Calculated properties

r2SCAN predicts that cubic Li3Fe4Ir8Si (100) (Pm-3m) has a γ_surf of 2.37 J m-2.

a calculation of Ce³⁺'s light (r²SCAN+U ΔSCF and a learned potential's force constants) predicts that monoclinic Li2Sr3Al2ON4 (P21/c) (site: Sr1) has a linewidth of each of the two Ce(III) emission sub-bands at 300 K of 235 meV.

r2SCAN gives the point defect H_i in trigonal Ti2VOs3 (P-3m1) a H–host binding energy for a single guest atom of -0.75 eV, a ΔV_rel(H_i) of 3.9 Å^3 and a change in total magnetization of the cell upon insertion of one H atom of -2.64 μ_B.

r²SCAN+D4 gives monoclinic molybdenum ditelluride (001) (P21/m) a γ_surf of 0.15 J m-2.

r2SCAN gives trigonal ScZr2CN2 (P-3m1) a formation energy of -1.76 eV/atom.

r2SCAN gives rhombohedral LiSrLa3ZnSb2O12 (R3) a total magnetic moment per atom of 0.00 μB/atom.

HSE06 predicts that hexagonal rubidium tantalate (P63/mmc) has a calculated band gap Eg of 3.75 eV.

r2SCAN predicts that tetragonal HfSn4O6 (P-421c) has a density ρ of 5.20 g/cm3, a decomposition energy (negative if stable) of 95 meV per atom and an atomization energy per atom of 5.27 eV/atom.

r2SCAN gives tetragonal V2Ga5 (P4/mbm) a G of 85 GPa and an elastic modulus of 201 GPa.

r2SCAN gives monoclinic YMgAlGeO6 (C2) a mean atomic volume of 11.6 Å³ per atom.

r2SCAN predicts that monoclinic NbSbO5 (Cc) has a G of 30 GPa and an elastic modulus of 80 GPa.

r2SCAN predicts that rhombohedral Ba4Cu5Ag (R3m) has a formation energy of -0.04 eV/atom.